First-principles data

Within r2SCAN+rVV10, boron nitride (Fmm2) is found to have a V/N of 8.9 Å³ per atom. As measured, BN (F-43m) has a volume of 5.91 Å³/atom (diffraction).
HfZrO4 (P-4m2) (+2.4% biaxial strain in the (001) plane, other dimensions held) was studied in GW (G₀W₀@PBE), where its calculated smallest direct gap equals 5.498 eV.
1T-ferrous chloride (initial symmetry C2/m) was studied in LDA (VWN), where its near-Fermi-level density of states (DOS, window half-width ≈ 0.2 eV) equals 0.834 states/eV per atom, its average electron speed at the Fermi level equals 1.368 10⁵ m/s, its degree of spin polarisation around EF equals -100 % and its maximum local spin moment equals 3.492 μB. Experimentally, FeCl2 (rhombohedral, R-3m) has an ordered moment of 4.5 μB (for Fe, neutron diffraction).
zinc-blende ZnS (F-43m) (+1% biaxial strain in the (111) plane) was studied in DFT (PBEsol), where its unit cell dimension a equals 5.379 Å, its D_calc equals 4.158 g/cm3, its average distance from each atom to its closest neighbor equals 2.322 Å, its shortest Zn nearest-neighbour distance equals 2.322 Å, its maximum first-shell Zn–neighbour separation r_max equals 2.332 Å and its out-of-plane strain normal to (111) equals -0.596 %. In experiments on unstrained ZnS (F-43m), a = 5.41 Å (quoted from Landolt-Börnstein). In experiments on unstrained ZnS (cubic, F-43m), the density is 4.088 g/cm³ (single crystal, 298 K).
Within DFT-LDA, oxyvanite (trivanadium pentoxide) (-1% (001) biaxial strain) is found to have a near-Fermi-level density of states (DOS, window half-width ≈ 0.4 eV) of 0.701 states/eV per atom, a degree of spin polarisation around EF of 63.47 % and a maximum local spin moment of 1.477 μB. Measurements on unstrained V3O5 (P2/c) find an ordered moment of 0.67 μB (for V, 1.5 K, neutron powder diffraction).
wurtzite Si0.5Ge0.5 (+1.6% (10-10) biaxial strain) was studied in PET-OMat-S (machine-learned potential), where its V/N equals 22.5 Å³ per atom.
Al2NP (P-6m2) was studied in hybrid DFT (HSE06), where its calculated smallest direct gap equals 1.520 eV.
Li3N-type sodium nitride (strained +3.38% in shear between [0001] and [1-100]) was studied in DFT (PBEsol), where its average distance from each atom to its closest neighbor equals 2.458 Å, its shortest N nearest-neighbour distance equals 2.359 Å and its maximum first-shell N–neighbour separation r_max equals 2.558 Å.
YMn4Sn8 (I4/mmm) was studied in DFT (PBE), where its magnetic moment per atom equals 0.00 μ_B/atom.
Within DFT-LDA, ordered K0.5Li0.5NbSe2 (P-3m1) is found to have an electron effective mass of 0.79 m₀.
zinc silicon nitride (R3m) was studied in DFT-LDA, where its bulk modulus equals 200 GPa.
Within DFT (PBE), MgCd2Zn5S8 (P3m1) is found to have a D_calc of 3.947 g/cm3, an average distance from each atom to its closest neighbor of 2.390 Å, a unit cell dimension a of 3.943 Å, a unit cell dimension c of 26.01 Å and an average nearest-neighbor distance at the 4-coordinate S site of 2.425 Å.
Within DFT (PBE), ordered W0.5Mo0.5O3 (P4/mmm) is found to have a calculated band-gap energy of 0.23 eV.
Within HSE06@PBE, a two-dimensional structure of molybdenum diselenide is found to have an ionization energy of 5.41 eV.
Within DFT (PBE), Dy4Co3Ga16 (P4/mmm) is found to have a V/N of 17.5 Å³ per atom.
zirconium(IV) nitride (I-43d) was studied in DFT (PBEsol) (remark: doubtful), where its calculated band-gap energy equals 1.44 eV. Experimentally, Zr3N4 (cubic (c-Zr3N4), I-43d) has a band gap of 1.6 eV.